DFT results

When Mn1 Pd8 (I4/mmm, no. 139) is calculated with HSE06, the theoretical energy band gap is 0.00 eV. When Ca1 F6 Sn1 (Fm-3m, no. 225) is calculated with PBEsol, the E_form is -3.08 eV/atom. When Cl6 I1 Rb1 (R-3m, no. 166) is calculated with HSE06+BSE, the median of the energy distribution of optical transitions is 4.843 eV. We ran HSE06 on Al1 La1 Se1 Te1 (Pm, no. 6) (under uniaxial strain of -0.75% in the [010] direction) and found that its theoretical energy band gap is 0.69 eV. When NbSn2S3Se3 (R3) (at 6 GPa) is calculated with HSE06, the theoretical energy band gap is 0.00 eV. We ran MACE-MPA-0 (machine-learned potential) on Fe1 Ru7 (Fm-3m, no. 225) and found that its E_form is 0.15 eV/atom. We ran r2SCAN+D3(BJ) on Se2S (P1) (-3.6% biaxial strain in the (001) plane, other dimensions held) and found that its electron effective mass m* is 0.32 mₑ. We ran r2SCAN+rVV10 on SrSnO2Br2 (P4mm) and found that its mass per unit volume is 5.375 g/cm3, its average nearest-neighbor distance ⟨dNN⟩ is 2.510 Å, its unit cell dimension a is 3.841 Å, its lattice constant c is 8.336 Å and its mean bond length between the Sr site and its 4 nearest neighbours is 2.518 Å. We ran PET-OMat-S (machine-learned potential) on Rb2MnFeC6N6 (Fm-3m) (+1% uniaxial strain along [111]) and found that its volume is 15.6 Å³ per atom. When F6 N1 S2 Sb1 (C2/m, no. 12) is calculated with B3LYP, the theoretical energy band gap is 3.97 eV. When Fr2 Li1 Na1 Te2 (P-4m2, no. 115) is calculated with PBEsol, the hole effective mass (harmonic mean over directions) is 0.743 mₑ, the isotropic shear modulus μ (Hill approximation) is 8.23 GPa, the Young's modulus E in the Hill approximation is 21.26 GPa, the C11 is 29.06 GPa and the C12 is 9.18 GPa. We ran r2SCAN on KBa2O6Cl (R-3m) and found that its electron effective mass m* is 0.67 mₑ. When NaCl-type indium arsenide (at 4 gigapascals) is calculated with LDA, the volume is 20.9 Å³ per atom. In experiments on InAs (F-43m) at ambient pressure, the volume is 27.79 Å³/atom (diffraction). We ran B1WC on CrCl2 (Cmc21) (remark: not the ground state) and found that its net magnetization is 1.33 Bohr magnetons per atom. We ran r2SCAN on B1 Cd1 H5 (C2/c, no. 15) (under biaxial strain of -0.5% in the (001) plane) and found that its electron effective mass m* is 0.59 mₑ. We ran DD-RSH-CAM on B1 Cu1 S2 (P2_1, no. 4) (uniaxial strain ∥ [001]: +1.5%, transverse dimensions constant) and found that its theoretical minimum direct band gap is 2.685 eV. When B1 Cu1 S2 (I-42d) is measured, the optical gap is 3.61 eV (at an unstated temperature, by diffuse reflectance, on a powder). When a sheet of Sb2Te3 is calculated with r2SCAN, the conduction band minimum below the vacuum level is 4.12 eV. We ran PET-OMat-S (machine-learned potential) on Sc3 Se2 Te2 (C2/m, no. 12) (remark: without LO-TO splitting) and found that its top zone-centre optical mode is 248 cm⁻¹. We ran r2SCAN on Ge2 Se1 Sn2 Te3 (C2/m, no. 12) and found that its mass per unit volume is 6.172 g/cm3, its average nearest-neighbor distance ⟨dNN⟩ is 2.930 Å, its unit cell dimension a is 14.28 Å, its lattice parameter b is 4.294 Å, its lattice constant c is 7.521 Å and its cell angle beta (conventional cell) is 99.88 degrees. We ran optB86b-vdW on violet tungsten oxide (P2/m, no. 10) (under biaxial strain of +1.5% in the (001) plane) and found that its density of states within about 0.4 eV of the Fermi energy is 0.193 states/eV per atom. We ran MACE-MPA-0 (machine-learned potential) on CoB (I41/amd) and found that its isotropic shear modulus μ (Hill approximation) is 124.1 GPa, its Young's modulus E in the Hill approximation is 322.1 GPa, its C11 is 344.4 GPa, its C12 is 234.9 GPa, its C13 is 193.1 GPa and its C33 is 470.4 GPa. We ran LAK on Sc2FeZn4Ge2 (I4/mmm) and found that its net magnetization is 0.24 Bohr magnetons per atom. When C2 K1 O6 Tl1 (R-3, no. 148) is calculated with MACE-MPA-0+D3(BJ) (machine-learned potential), the C44 is 18.26 GPa, the Poisson's ratio νH in the Hill approximation is 0.323, the aggregate compressional wave velocity VP is 4.108 km s⁻¹, the aggregate shear-wave velocity VS is 2.101 km s⁻¹ and the Debye temperature from elastic wave velocities is 289.9 K. When As3 N5 (C2/c, no. 15) (at 10 gigapascals) is calculated with r2SCAN (remark: doubtful: the cell's symmetry or starting geometry may have kept it from a lower structure), the largest As–ligand distance in the first coordination shell is 1.906 Å and the volumetric change is -18.57 %.